How well do first-principles methods describe CH2N4 (P1)?

Formation energy
- calculated, PET-OMAD-S+D3(BJ) (machine-learned potential): 0 eV/atom
- calculated, HSE06+D3(BJ): 0.145 eV/atom
- calculated, r2SCAN+D3(BJ): 0.149 eV/atom
- calculated, r2SCAN+rVV10: 0.152 eV/atom
- calculated, rev-vdW-DF2: 0.109 eV/atom
- calculated, rVV10: 0.153 eV/atom
- calculated, PET-OMat-S+D3(BJ) (machine-learned potential): 0.045 eV/atom
- calculated, RPA@r2SCAN: 0.315 eV/atom
- measured: 236 kJ/mol, or 0.3494 eV/atom (formation enthalpy, quoted from the NIST WebBook)
- measured: 237.1 kJ/mol, or 0.3511 eV/atom (formation enthalpy, quoted from the NIST WebBook)